Computed values

TiZr$_{5}$N$_{6}$ (P-3m1, trigonal), neutral oxygen in an interstitial position, supercell size: 36 atoms
functional: PBEsol+DMFT
maximum long-time d-shell magnetic moment in the paramagnetic phase: 0.099 μB
largest unscreened (instantaneous) d-shell local moment: 1.427 μB

Mo$_{4}$WNb$_{2}$ (100) surface (Fmm2, orthorhombic), 4.7 Å thick film
functional: HISS
remark: doubtful: it includes the strain energy of another functional's geometry
specific surface energy: 3.6 J/m2

NiTaSi (R-3m, rhombohedral)
functional: PBEsol
remark: without LO-TO splitting
top zone-centre optical mode: 351 1/cm

PtSe$_{2}$ (R-3m, rhombohedral), atomically thin sheet, 1-layer-thick film
functional: HSE06
calculated bandgap energy: 1.9 eV
measured: PtSe2 (1T trilayer, P-3m1): band gap 0.0 eV (few layers, film, 3 layers, 20 K, scanning tunneling spectroscopy)

Al$_{3}$In$_{4}$P$_{7}$ (R3m, rhombohedral), neutral aluminum self-interstitial, 42-atom cell, chemical potentials of the pure elements
functional: LDA
remark: doubtful: it includes the strain energy of another functional's geometry
E$_{f}$: 2.5 eV

Al$_{3}$NiPt$_{2}$Hf$_{3}$ (10-10) surface (P-62m, hexagonal), 18.3 Å thick film
functional: LDA
remark: doubtful: it includes the strain energy of another functional's geometry
specific surface energy: 2.6 J/m2

Ti$_{2}$GeO$_{6}$ (001) surface (P4$_{2}$/mnm, tetragonal), 13.2 Å thick film
functional: LDA+U
E$_{vac}$ − E$_{CBM}$: 4.3 eV

TaSc$_{8}$SbS$_{4}$ (Amm2, orthorhombic)
functional: r2SCAN
Debye characteristic temperature from elastic data: 340.2 K

NiZr$_{6}$Si$_{5}$ (P-1, triclinic), large pair separation
functional: LDA
density of states N(E) averaged over approximately E$_{F}$ ± 0.4 eV: 0.572 states/eV per atom

Ta2CrPd9 (P4/mmm), neutral Cr-on-Ta antisite, 24-atom cell
functional: PBEsol
density of states N(E) averaged over approximately E$_{F}$ ± 0.4 eV: 0.574 states/eV per atom
spin polarization near E$_{F}$: 69.47 %
total spin magnetic moment of the cell: 10.02 μB
max. atomic spin moment m$_{s}$: 3.363 μB

ZnLiFrSe$_{2}$ (I-4m2, tetragonal)
functional: PBEsol
elastic tensor component C$_{33}$: 42.85 GPa
elastic tensor component C$_{44}$: 19.03 GPa
VRH Poisson's ratio: 0.228
polycrystalline P-wave velocity: 3.068 km s⁻¹
polycrystalline shear wave velocity: 1.821 km s⁻¹
Debye characteristic temperature from elastic data: 203.6 K

FrHO (Cmc2$_{1}$, orthorhombic)
functional: HSE06
cell volume per atom: 21 A^3/atom

Ga$_{5}$Cu$_{6}$Hf$_{3}$ (C2/m, monoclinic), neutral copper vacancy (6-fold site), 28-atom cell, chemical potentials of the pure elements
functional: r²SCAN+SOC
remark: doubtful: it includes the strain energy of another functional's geometry
E$_{f}$: 0.9 eV

La6YS8 (I4/mmm), neutral Y interstitial, 30-atom cell
functional: r2SCAN
density of states N(E) averaged over approximately E$_{F}$ ± 0.4 eV: 0.493 states/eV per atom

GaAl6P3As4 (Imm2), neutral Al vacancy (site 1 of 6), 28-atom cell
functional: r2SCAN
average outward breathing displacement of the defect's nearest neighbours: 0.013 angstrom
maximum host-atom displacement Δr$_{max}$: 0.020 angstrom

Nb$_{2}$RbCsN$_{4}$ (F-43m, cubic)
functional: HSE06
enthalpy of formation: -0.9 eV per atom

AlRbPH (P6$_{3}$mc, hexagonal)
functional: PET-OMat-S (machine-learned potential)
wavenumber of the lowest-lying optical phonon at the Brillouin zone centre (negative if imaginary): 57.37 1/cm

Pt$_{4}$Rh$_{4}$Mo (100) surface (I4/mmm, tetragonal), 8.2 Å thick film
functional: SOGGA
remark: doubtful: it includes the strain energy of another functional's geometry
specific surface energy: 2.9 J/m2

wolframite-type VInO$_{4}$ (P2/c, monoclinic), substitutional manganese impurity at the vanadium site, on 1 of 4 sublattice sites
functional: HSE06
calculated largest gap near E$_{F}$: 1.901 eV
calculated ε(lowest unoccupied) − ε(highest occupied): 0.783 eV
total spin magnetic moment of the cell: 2 μB
max. atomic spin moment m$_{s}$: 2.617 μB

MgSc4Ag (P4/mmm)
functional: PET-OMat-S (machine-learned potential)
wavenumber of the lowest-lying optical phonon at the Brillouin zone centre (negative if imaginary): 86.88 1/cm

SnCa$_{2}$Te$_{3}$ (Immm, orthorhombic)
functional: PBEsol
wavenumber of the lowest-lying optical phonon at the Brillouin zone centre (negative if imaginary): 51.38 1/cm

NbRu3 (I4/mmm), (100) surface, 3.8 Å film
functional: HSE03
density of states N(E) averaged over approximately E$_{F}$ ± 0.2 eV: 1.290 states/eV per atom

PbO (P6$_{3}$mc, hexagonal)
functional: vdW-DF-cx
orientationally averaged effective hole mass (harmonic average): 1.305 m0

CuLi$_{4}$NBr$_{2}$ (Immm, orthorhombic)
functional: PBEsol
Debye characteristic temperature from elastic data: 320.7 K

PtLa$_{2}$Se (R-3m, rhombohedral)
functional: PBEsol
remark: doubtful
⟨v$_{F}$⟩: 2.757 10⁵ m/s

ZnTiMg (P4/nmm, tetragonal), substitutional calcium impurity at the magnesium site, on 1 of 8 sublattice sites
functional: PBEsol
substitution energy: 0.2 eV

VTaSi (001) surface (Pnma, orthorhombic), 3.9 Å thick film
functional: r²SCAN+SOC
density of states N(E) averaged over approximately E$_{F}$ ± 0.2 eV: 0.648 states/eV per atom

Sn$_{2}$CuBa (001) surface (Cmcm, orthorhombic), 9.2 Å thick film
functional: PBEsol
density of states N(E) averaged over approximately E$_{F}$ ± 0.2 eV: 0.566 states/eV per atom

A15 IrV$_{3}$ (Pm-3n, cubic), substitutional lead impurity at the iridium site, with 25% lead
functional: HSE06
density of states N(E) averaged over approximately E$_{F}$ ± 0.4 eV: 0.623 states/eV per atom

Al$_{2}$NbZr$_{3}$C$_{2}$ (P3m1, trigonal), neutral zirconium on the niobium site, 32-atom cell, chemical potentials of the pure elements
functional: r²SCAN+SOC
E$_{f}$: -0.4 eV

GaAg$_{2}$S$_{3}$ (Cc, monoclinic)
functional: r²SCAN+D4
calculated bandgap energy: 0.0 eV

VAl4O7 (Cmcm), neutral V vacancy, 48-atom cell
functional: mTASK
total spin magnetic moment of the cell: 7 μB
max. atomic spin moment m$_{s}$: 2.448 μB